We ran DFT-HSE06 on Ba2InSbO6 [Fm-3m] and found that its magnetic moment is 0.0 μB/atom.

Experiment gives TiH2 (Fm-3m) a volume of 7.42 Å³/atom (diffraction). When delta-titanium hydride [Fm-3m] is calculated with DFT-PBEsol, the volume is 7 Å³/atom.

When Li2CaHfO4 [I-4m2] is calculated with DFT-r2SCAN, the density is 5.24 g/cm³, the energy above competing phases is 54 meV/atom and the cohesive energy is 5.88 eV/atom.

We ran r²SCAN+rVV10 on Ag2MnHfS4 [Pm] and found that its formation energy is -1.0 eV/atom.

We ran DD-r²SCANH with spin-orbit coupling on aluminum iodide (AlI3) [Pnma] and found that its calculated band gap is 4.7 eV.

We ran DFT-r2SCAN on ThUC2 [R-3m] and found that its density is 12.19 g/cm³, its energy above competing phases is -17 meV/atom, its cohesive energy is 7.02 eV/atom and its states at Fermi level is 0.47 per eV per atom.

When Ga9As7S2Cl2 [Imm2] is calculated with DFT-HSE06, the calculated least direct gap is 1.48 eV.

When BaLu2F8 [C2/m] is calculated with DFT-r2SCAN, the magnetic moment is 0.0 μB/atom.

We ran PBEsol with the coupling to phonons on La2Au [Cmc21] and found that its Sommerfeld coefficient γ is 11.63 mJ/(mol K²).

When Fe2B3 [P63/mmc] (compare: mixture) is calculated with DFT-PBE, the band gap in PBE is 0.00 eV.

When Pb5Te3I4 [P-1] is calculated with r²SCAN+rVV10 (remark: without LO-TO splitting), the highest zone-center phonon is 121 cm-1.

We ran r²SCAN+rVV10 on Tl2Hg2ZnSe4 [C2/c] and found that its lowest optical vibration at Γ is 24 cm⁻¹ and its highest vibration at Γ, with the longitudinal shift is 240 cm⁻¹.